Calculated properties

Calculations on Hg2Al (Cmmm) with SCAN+rVV10 (remark: doubtful: it relaxed to a cell whose proportions differ from the given one's by over 8%) yield a volume of 21.7 Å³/atom.
With GGA-PBEsol, we obtain for MgPd2Zn (No. 225) a density of states within about 0.2 eV of the Fermi level of 0.429 states/eV per atom and a mean Fermi velocity of 7.015 10⁵ m/s.
Calculations on CaPt2Sn (No. 123) with GGA-PBEsol yield a lowest optical phonon at the zone centre (negative if imaginary) of 53.76 cm⁻¹.
Calculations on Cu2In (No. 15) (+2.4% biaxial strain in the (010) plane) with HSE06 hybrid DFT yield a density of states within about 0.2 eV of the Fermi level of 0.248 states/eV per atom, an energy relative to the unstrained cell of 6.929 meV/atom and a mean in-plane stress, positive in tension of 3.052 GPa.
With GGA-PBEsol, we obtain for VTiCN (R3m) a phonon-limited resistivity at 300 K of 30.3 μΩ cm.
With MACE-MPA-0 (machine-learned potential), we obtain for CuHg2TlTe4 (No. 8) a volume of 34.6 Å³/atom.
Calculations on Cu2CdSiSTe2Se (No. 8) (+3.6% shear strain between [100] and [010]) with HSE06 hybrid DFT (remark: without LO-TO splitting) yield a top optical phonon of 455 cm-1.
With r2SCAN+rVV10+SOC, we obtain for Sn2PtSSe5 (No. 156) a mean electron mass of 0.36 m_e.
With GGA-PBEsol, we obtain for TiVAl2 (No. 139) (remark: without LO-TO splitting) a top optical phonon of 340 cm-1.
With HSE06 hybrid DFT, we obtain for Sc4GeSe2P (No. 10) a density of states within about 0.2 eV of the Fermi level of 0.226 states/eV per atom.
With DFT-LDA, we obtain for Ni2GaAl (Fm-3m) (remark: without LO-TO splitting) a top optical phonon of 318 cm-1.
Calculations on rock-salt TiC (Fm-3m) with GGA-PBEsol yield a density of states within about 0.4 eV of the Fermi level of 0.161 states/eV per atom and a highest zone-centre vibration of the computed cell of 655.7 cm⁻¹.
With GGA-PBEsol, we obtain for RbKNaP (No. 186) an elastic Debye temperature of 216.9 K.
With SevenNet-l3i5 (machine-learned potential), we obtain for Cs2HfCl4Br2 (No. 139) an elastic constant C44 of 4.42 GPa, a highest zone-centre vibration of the computed cell of 293.9 cm⁻¹, a Poisson's ratio (Hill average) of 0.319, a longitudinal speed of sound in a polycrystal of 1.885 km/s, a transverse speed of sound in a polycrystal of 0.971 km/s and an elastic Debye temperature of 97.75 K.
Calculations on MgCdSeTe (No. 160) with r2SCAN meta-GGA yield a mean electron mass of 0.16 m_e.
Calculations on CaSb2S3O (No. 8) with r2SCAN meta-GGA yield a volume of 25.3 Å³/atom.
With HSE06 hybrid DFT, we obtain for Zr2SiGeO8 (No. 119) (+2% biaxial strain in the (110) plane, other dimensions held) a calculated band gap of 6.15 eV.
Calculations on YVS4 (No. 2) (at 2 GPa) with HSE06+D3 yield a lowest optical phonon at the zone centre (negative if imaginary) of 83.57 cm⁻¹.
With GGA-PBEsol, we obtain for alpha-Sn (No. 227) a volume of 35.0 Å³/atom. Measurements on it find a volume of 34.19 Å³/atom (diffraction).
Calculations on PdSeO3 (P21/m) (-0.8% biaxial strain in the (001) plane) with r2SCAN+rVV10 yield a lattice constant a of 3.840 Å, a lattice constant b of 6.315 Å, a lattice constant c of 6.209 Å, a density of 5.192 g/cm³, a mean distance to the nearest neighbour of 1.781 Å and a shortest distance from Pd to its first shell of neighbours of 2.010 Å. In experiments on PdSeO3 (P21/m), a = 3.888, b = 6.417, c = 6.105 Å (single crystal, 193 K, single-crystal X-ray diffraction, on the paper's own axes).
Calculations on MoNb2AlC2 (No. 156) with HSE06 hybrid DFT (remark: doubtful: it includes the strain energy of another functional's geometry) yield an energy of formation of -0.47 eV/atom.
Calculations on half-Heusler NbIrSn with mBJ yield a hole mass (harmonic mean over directions) of 0.396 m_e.
With GGA-PBEsol, we obtain for luzonite-type InGa3P4 (P-43m) (remark: doubtful) a mean lattice thermal conductivity at 300 K of 57.19 W/(m K) and a mean lattice thermal conductivity at 300 K with a single isotope of each element of 60.13 W/(m K).
With optB88-vdW, we obtain for KCaI2Br (No. 63) (remark: doubtful: it includes the strain energy of another functional's geometry) an energy of formation of -2.08 eV/atom.